We ran r2SCAN meta-GGA on the Mg4SiS6(201) surface in No. 9 and found that its E_surf is 0.54 J/m².
When Ir11Zn6B5 in Pmm2 is calculated with r2SCAN meta-GGA, the density ρ is 15.56 g/cc, the E_compound − E_competing phases is -9 meV atom⁻¹, the E_coh is 5.66 eV/atom and the electronic DOS g(EF) is 0.25 per eV per atom.
We ran r2SCAN meta-GGA on layered perovskite KLaTiO4 and found that its mean atomic volume is 14.2 Å³ per atom. In experiments on KLaTiO4 (P4/nmm), the volume is 14.20 Å³/atom (298 K, diffraction).
When Y3Ir7B2 in No. 166 is calculated with r2SCAN meta-GGA, the formation energy per atom is -0.80 eV/atom.
When Cu2HgSnTe2S2 in C2 is calculated with HSE06+D3, the mean atomic volume is 24.4 Å³ per atom.
We ran r2SCAN meta-GGA on Mg8ScIr7F48 in No. 148 and found that its K0 is 29 GPa.
When SrPd2Pt3 in P6/mmm is calculated with DFT (PBEsol), the formation energy per atom is -0.49 eV/atom.
When Cu2MgSnTe4 in No. 121 is calculated with DD-RSH-CAM with spin-orbit coupling, the computed Eg is 0.94 eV.
When the ThRu2SiC(112) surface in No. 63 is calculated with r2SCAN meta-GGA, the work function φ is 3.85 eV.
When AlGeTe3 in No. 162 is calculated with r²SCAN+D4, the density ρ is 5.32 g/cc and the E_compound − E_competing phases is -1 meV atom⁻¹.
We ran r²SCAN+rVV10 on ScZr2Te4 in No. 12 and found that its computed Eg is 0.00 eV.
We ran r2SCAN meta-GGA on the Hf2NbMn8Al(10-10) surface in No. 156 and found that its E_surf is 1.96 J/m².
When Sr3Hf2O7 in No. 60 is calculated with HSE06 hybrid DFT, the computed lowest direct bandgap is 5.88 eV.
We ran r2SCAN meta-GGA on chalcopyrite MgGeSb2 and found that its modulus of elasticity in shear is 21 GPa and its Young's modulus (Y) is 54 GPa.
When the La2SbN(001) surface in No. 129 is calculated with the study of adsorption in HSE06+D4 (starting from r²SCAN's structures), the adsorption energy E_ads of CO calculated using HSE06 with the D4 dispersion correction is -0.36 eV.
We ran r²SCAN+rVV10 on the (001) surface of C3AsN3F8 in C2/c and found that its VBM depth below vacuum is 8.98 eV.
We ran the study of a defect (r²SCAN, against HSE06's band edges, with one trapped carrier's self-interaction removed) on an Ag substitutional on In (Ag_{In}) in In3AlP4 in No. 215 and found that its formation energy of the defect with the Fermi level at mid-gap, under growth conditions that favour it is 1.52 eV.
When RhCu3 in No. 139 is calculated with r2SCAN meta-GGA, the K0 is 187 GPa.
When the (102) surface of Cu2CdGeTe4 in I-42m is calculated with r2SCAN meta-GGA (remark: on (102), next to Ge and Te), the H2 dissociation barrier starting from the gas-phase molecule at the r2SCAN level is 0.91 eV, the transition-state energy ETS for dissociative adsorption of H2 (r²SCAN) is 0.91 eV and the DFT-r2SCAN energy of side-by-side H2 dissociation products is 0.00 eV.
When the BaBe3O4(10-12) surface in No. 190 is calculated with r2SCAN meta-GGA, the E_surf is 1.25 J/m².
When HfTi6N7 in R-3 is calculated with r2SCAN meta-GGA, the K0 is 284 GPa.
When Pd32B in No. 221 (spin-restricted) is calculated with r²SCAN+rVV10, the computed Eg is 0.00 eV.
When Ti6Sn2P in No. 189 is calculated with r2SCAN meta-GGA, the elongation of the Wulff shape is 1.04, the flatness of the crystal's equilibrium form is 1, the area fraction of the dominant facet family in the Wulff shape is 44.4 %, the Wulff-averaged surface energy is 1.84 J/m², the 5 nm particle formation energy is -0.422 eV/atom and the Wulff shape sphericity Ψ is 0.97.
When Mg3HgTe4 in No. 215 is calculated with r²SCAN+rVV10, the modulus of elasticity in shear is 13 GPa and the Young's modulus (Y) is 35 GPa.
When ThRu2P2 in Pnma is calculated with HSE06 with spin-orbit coupling where it matters, at 300 K, the HSE06 hole DOS mass is 1.26 m0.
We ran r2SCAN meta-GGA on KBiW2O8 in No. 15 and found that its net magnetization is 0.00 μ_B/atom.
When K6PdPb2 in No. 166 is calculated with r2SCAN meta-GGA, the formation energy per atom is -0.17 eV/atom.
When Cu3InO6 in C2/m is calculated with r2SCAN meta-GGA, the net magnetization is 0.00 μ_B/atom.
We ran r2SCAN meta-GGA on Sr2Ca4N3Cl3 in No. 164 and found that its formation energy per atom is -1.76 eV/atom.
When the (121) surface of BaGa2As2 in P21/c is calculated with r2SCAN meta-GGA (remark: on (121), C next to Ga, H to As), the DFT-r2SCAN energy of side-by-side CH4 dissociation products is 0.58 eV.
We ran the study of a defect (r²SCAN+rVV10, against HSE06's band edges) on interstitial Zn in MgHg2Te3 in Cc and found that its formation energy of the defect with the Fermi level at mid-gap, under growth conditions that favour it is 1.08 eV and its midgap interstitial formation energy E_form relative to the elemental phase is 0.33 eV.
We ran r²SCANh on Ag24SbP7Se32 in Cm and found that its computed E_gap with SO coupling is 1.33 eV, its density ρ is 5.69 g/cc and its E_compound − E_competing phases is 1 meV atom⁻¹.